Compound & Symmetry & Theory & Remark & Result & expt. \\
\hline
Be2 Hg1 S1 Se2 & Cmc2$_{1}$, #36 & PET-MAD-S 1.6 (machine-learned potential) & - & shear modulus (Hill average) 37.62 GPa; Young's modulus (Hill average) 95.62 GPa; Poisson's ratio (Hill average) 0.271; longitudinal speed of sound in a polycrystal 4.539 km/s; transverse speed of sound in a polycrystal 2.545 km/s; elastic Debye temperature 313.5 K & - \\
Ni1 Sb1 Sc2 & Amm2, #38 & PET-OMat-S (machine-learned potential) & - & shear modulus (Hill average) 43.90 GPa; Young's modulus (Hill average) 112.9 GPa; Poisson's ratio (Hill average) 0.286; longitudinal speed of sound in a polycrystal 5.144 km/s; transverse speed of sound in a polycrystal 2.815 km/s; elastic Debye temperature 342.8 K & - \\
Ni1 Ru3 Ti2 & R$\bar{3}$m, #166 & PET-OMat-S (machine-learned potential) & - & shear modulus (Hill average) 65.36 GPa; Young's modulus (Hill average) 177.2 GPa; elastic constant C11 313.7 GPa; elastic constant C12 197.6 GPa; elastic constant C13 125.0 GPa; elastic constant C33 324.9 GPa & - \\
Ti2N & P-3m1 & HSE12s & doubtful: the cell is unstable against strain in DFT & shear modulus (Hill average) 98.06 GPa; Young's modulus (Hill average) 254.6 GPa; elastic constant C11 448.1 GPa; elastic constant C12 67.69 GPa; elastic constant C13 102.5 GPa; elastic constant C33 452.9 GPa & - \\
As3 Nb3 P2 Sb1 Ta3 & C2, #5 & PET-OMat-S (machine-learned potential) & - & shear modulus (Hill average) 87.45 GPa; Young's modulus (Hill average) 223.3 GPa; highest zone-centre vibration of the computed cell 348.9 cm⁻¹; energy of mixing from TaNbAsP and TaNbAsSb in the Imm2 structure 46.30 meV/atom; Poisson's ratio (Hill average) 0.277; longitudinal speed of sound in a polycrystal 5.443 km/s & - \\
Ag1 Cd1 Cu1 S1 Se3 Sn1 & P1, #1 & PET-OMat-S (machine-learned potential) & - & shear modulus (Hill average) 16.96 GPa; Young's modulus (Hill average) 45.67 GPa; highest zone-centre vibration of the computed cell 277.6 cm⁻¹; energy of mixing from AgCuCdSnSe4 and AgCuCdSnS4 in the I-4 structure 1.521 meV/atom; Poisson's ratio (Hill average) 0.346; longitudinal speed of sound in a polycrystal 3.674 km/s & - \\
Hg1 Li2 S2 Se2 Si1 & Fmm2, #42 & PET-MAD-S 1.6+D3(BJ) (machine-learned potential) & - & shear modulus (Hill average) 19.20 GPa; Young's modulus (Hill average) 50.00 GPa; Poisson's ratio (Hill average) 0.302; longitudinal speed of sound in a polycrystal 3.909 km/s; transverse speed of sound in a polycrystal 2.083 km/s; elastic Debye temperature 248.1 K & - \\
CaSnWO6 & P312 & LDA & - & shear modulus (Hill average) 49.18 GPa; Young's modulus (Hill average) 128.2 GPa; elastic constant C11 244.7 GPa; elastic constant C12 131.8 GPa; elastic constant C13 65.29 GPa & - \\
N4 Ti1 V1 Zr2 & I4/mmm, #139 & SevenNet-0 (machine-learned potential) & not the ground state & shear modulus (Hill average) 95.29 GPa; Young's modulus (Hill average) 257.6 GPa; elastic constant C11 503.9 GPa; elastic constant C12 182.8 GPa; elastic constant C13 160.2 GPa; elastic constant C33 593.1 GPa & - \\
zircon-type LuPO$_{4}$ & - & PBEsol & - & shear modulus (Hill average) 72.16 GPa; Young's modulus (Hill average) 187.8 GPa; elastic constant C11 294.4 GPa; elastic constant C12 33.23 GPa; elastic constant C13 104.2 GPa; elastic constant C33 381.4 GPa & shear modulus = 73.3 GPa (Hill average of elastic constants measured by Brillouin scattering), Young's modulus = 192.1 GPa (Hill average of elastic constants measured by Brillouin scattering), C11 = 320 GPa (Brillouin scattering), C12 = 36 GPa (Brillouin scattering), C13 = 115 GPa (Brillouin scattering), C33 = 382 GPa (Brillouin scattering) \\
Li1 Te2 Y1 & P3m1, #156 & PET-MAD-S 1.6 (machine-learned potential) & - & shear modulus (Hill average) 11.57 GPa; Young's modulus (Hill average) 30.58 GPa; elastic constant C11 60.12 GPa; elastic constant C12 15.99 GPa; elastic constant C13 15.43 GPa; elastic constant C33 45.05 GPa & - \\
As1 Ta1 Y1 & I4/mmm, #139 & HSE06 & - & shear modulus (Hill average) 73.14 GPa; Young's modulus (Hill average) 184.3 GPa; elastic constant C11 191.6 GPa; elastic constant C12 135.1 GPa; elastic constant C13 67.31 GPa; elastic constant C33 230.7 GPa & - \\
Ga4As2BiP & I-4 & PET-OMAD-S (machine-learned potential) & - & shear modulus (Hill average) 33.81 GPa; Young's modulus (Hill average) 85.17 GPa; highest zone-centre vibration of the computed cell 321.1 cm⁻¹; energy of mixing from Ga2AsBi and Ga2AsP in the I-42d structure 30.64 meV/atom; Poisson's ratio (Hill average) 0.259; longitudinal speed of sound in a polycrystal 4.233 km/s & - \\
SrAgAs & P63/mmc & PBEsol & - & shear modulus (Hill average) 35.33 GPa; Young's modulus (Hill average) 87.65 GPa; elastic constant C11 135.2 GPa; elastic constant C12 50.44 GPa; elastic constant C13 26.70 GPa; elastic constant C33 67.64 GPa & - \\
As1 K1 Te2 & R3m, #160 & PET-OMAD-S (machine-learned potential) & - & shear modulus (Hill average) 14.26 GPa; Young's modulus (Hill average) 36.98 GPa; elastic constant C11 47.66 GPa; elastic constant C12 23.39 GPa; elastic constant C13 19.85 GPa; elastic constant C33 51.85 GPa & - \\
Ge1 Hf1 Ru2 & Fm$\bar{3}$m, #225 & r2SCAN & - & shear modulus (Hill average) 113.8 GPa; Young's modulus (Hill average) 294.0 GPa; elastic constant C11 410.7 GPa; elastic constant C12 148.4 GPa; elastic constant C44 103.5 GPa; Poisson's ratio (Hill average) 0.292 & - \\
Cu1 In1 Se2 & P3m1, #156 & PBEsol & - & shear modulus (Hill average) 18.71 GPa; Young's modulus (Hill average) 50.81 GPa; elastic constant C11 88.98 GPa; elastic constant C12 51.11 GPa; elastic constant C13 36.16 GPa; elastic constant C33 111.1 GPa & Cu1 In1 Se2 (I-42d): shear modulus = 21.81 GPa (polycrystal, 295 K, from pulse-echo speeds of sound); Cu1 In1 Se2 (chalcopyrite, I-42d): Young's modulus = 68.8 GPa (ultrasound) \\
Pb2 S1 Se2 Sn1 & P$\bar{3}$m1, #164 & MACE-MPA-0 (machine-learned potential) & - & shear modulus (Hill average) 21.23 GPa; Young's modulus (Hill average) 55.23 GPa; elastic constant C11 73.09 GPa; elastic constant C12 27.50 GPa; elastic constant C13 37.80 GPa; elastic constant C33 63.09 GPa & - \\
Ca1 O6 Si1 Te1 & P312, #149 & PBEsol & - & shear modulus (Hill average) 66.34 GPa; Young's modulus (Hill average) 168.7 GPa; elastic constant C11 301.3 GPa; elastic constant C12 121.3 GPa; elastic constant C13 56.63 GPa & - \\
NaSbTe2 & R3m & PET-MAD-S 1.6 (machine-learned potential) & - & shear modulus (Hill average) 11.63 GPa; Young's modulus (Hill average) 30.57 GPa; elastic constant C11 48.70 GPa; elastic constant C12 16.43 GPa; elastic constant C13 15.79 GPa; elastic constant C33 54.23 GPa & - \\
Cu2 Ni1 Sn1 & P4/mmm, #123 & MACE-MPA-0 (machine-learned potential) & - & shear modulus (Hill average) 46.30 GPa; Young's modulus (Hill average) 123.8 GPa; elastic constant C11 165.4 GPa; elastic constant C12 115.6 GPa; elastic constant C13 98.19 GPa; elastic constant C33 186.4 GPa & - \\
Al4 As4 Mg1 Se1 & R3m, #160 & PET-OMat-S (machine-learned potential) & - & shear modulus (Hill average) 33.03 GPa; Young's modulus (Hill average) 84.05 GPa; elastic constant C11 114.9 GPa; elastic constant C12 37.76 GPa; elastic constant C13 31.43 GPa; elastic constant C33 122.5 GPa & - \\
Cu1 Na1 S1 & P$\bar{6}$m2, #187 & LDA & - & shear modulus (Hill average) 28.19 GPa; Young's modulus (Hill average) 73.08 GPa; elastic constant C11 168.8 GPa; elastic constant C12 82.88 GPa; elastic constant C13 17.03 GPa & - \\
NbAgAu & P63/mmc & MACE-MPA-0 (machine-learned potential) & - & shear modulus (Hill average) 52.66 GPa; Young's modulus (Hill average) 142.1 GPa; elastic constant C11 249.9 GPa; elastic constant C12 120.7 GPa; elastic constant C13 89.86 GPa; elastic constant C33 310.9 GPa & - \\